Calculated properties

TaVN2 (space group Pmm2) by PBEsol (remark: without LO-TO splitting) => top optical phonon 647 cm-1
epsilon-FeSi (space group P213), +0.8% uniaxial strain along [111] by SevenNet-0 (machine-learned potential) (remark: without LO-TO splitting) => top optical phonon 399 cm-1; vs experimental value: unstrained FeSi (cubic B20, P213): highest zone-centre phonon = 454 cm⁻¹ (single crystal, 4 K, far-infrared reflectivity)